formula & symmetry & system & theory & remark & calculated band gap [eV] & measured \\
\hline
double perovskite barium manganese tungstate & Fm$\bar{3}$m, cubic & - & hybrid DFT (HSE06) & not the ground state & 2.02 & - \\
TaNb2Mo2W6 & Cm & -3% biaxial strain in the (100) plane & WC & - & 0.00 & - \\
AlMnSb2O8 & Cmmm & - & hybrid DFT (HSE06) & - & 2.23 & - \\
BaBi2O6 & C2/c & - & DFT (r2SCAN) & - & 1.56 & BaBi2O6 (P-31m): optical gap = 2.6 eV (diffuse reflectance) \\
CsCoS₂ & R3m, No. 160 & fixed CsIrS₂ cell & DFT (r2SCAN) & - & 1.07 & - \\
strontium silver bismuth fluoride SrAg$_2$BiF$_8$ & P$\bar{1}$, triclinic & - & DFT (r2SCAN) & - & 0.00 & - \\
Sr2Al2O5 & Immm & - & WC & - & 2.31 & - \\
K-Na-Bi compound K$_2$NaBi & P6$_3$/mmc, hexagonal & - & B3LYP & - & 0.86 & - \\
HgCd$_2$S$_2$Se & I4mm, tetragonal & - & hybrid DFT (HSE06) & - & 0.00 & - \\
Ru-Cu-Co compound RuCuCo & Pmm2, orthorhombic & - & DFT (PBEsol) & - & 0.00 & - \\
Al6MoO12 & R-3 & - & DFT (r2SCAN) & - & 2.74 & - \\
VS & Pnma & - & LDA (VWN) & - & 0.00 & - \\
Ga$_4$PBi$_3$ & R3m, rhombohedral & - & MS0 & - & 0.00 & - \\
VRuGa & P63/mmc & - & DFT (PBEsol) & - & 0.00 & - \\
Rh-Ni-Ag-Ti compound RhNiAgTi$_3$ & Amm2, orthorhombic & - & DFT (r2SCAN) & - & 0.00 & - \\
Ta-V-Fe-Ir compound Ta$_2$V$_4$FeIr & Pm, monoclinic & -0.5% strain applied along the [010] axis & DFT (r2SCAN) & - & 0.00 & - \\
In4SiS4 & Cc & -2% uniaxial strain along [010] & GW (G₀W₀@PBEsol) & - & 0.86 & - \\
Li2MgCl4 & Cmmm & on the lattice of Li2MgBr4 & DFT (PBEsol) & - & 5.21 & - \\
Mn2C & Pnnm & - & MS-PBEl & - & 0.00 & - \\
TlGaSeTe & P$\bar{6}$m2, hexagonal & - & HSE06+D3(BJ) & - & 0.27 & - \\
Mg4SiGe3P2As6 & P1 & -0.75% uniaxial strain along [001] & DFT (PBEsol) & - & 1.10 & - \\
Ti-Cu compound Ti$_3$Cu$_4$ & I4/mmm, tetragonal & +0.75% strain applied along the [110] axis & SOGGA & - & 0.00 & - \\
trirutile-type magnesium tantalate & - & -4.5% (001) biaxial strain & DFT (r2SCAN) & - & 3.70 & MgTa2O6 (P42/mnm): optical gap = 4.28 eV (at an unstated temperature, from the absorption edge in transmission, on a single crystal) \\
C2H3AuClN & P21/m & - & DD-PBE0 & - & 5.41 & - \\
K$_2$SiBr$_6$ & I4/m, tetragonal & - & HSEsol & - & 2.93 & - \\
Zr-Ti-Co-Cu compound Zr$_2$TiCo$_3$Cu$_6$ & Cmcm, orthorhombic & - & DFT (r2SCAN) & - & 0.00 & - \\
Pd-Ni compound Pd$_2$Ni & I4/mmm, tetragonal & FM ordering & hybrid DFT (HSE06) & - & 0.00 & - \\
rubidium tellurate & I4/mmm, tetragonal & - & hybrid DFT (HSE06) & - & 2.73 & - \\
strontium zirconium tin oxide Sr$_2$ZrSnO$_6$ & Pmm2, orthorhombic & - & DFT (r2SCAN) & doubtful & 3.35 & - \\
Ti-Fe-Co compound Ti$_2$FeCo$_2$ & Immm, orthorhombic & - & DFT (r2SCAN) & doubtful & 0.00 & - \\
GaAl2B2P4N & Imm2 & - & DFT (PBEsol) & - & 0.20 & - \\
chloranil (C$_6$Cl$_4$O$_2$) & - & +1.5% equibiaxial strain in (001), other strain components zero & DFT (LDA) & - & 1.45 & - \\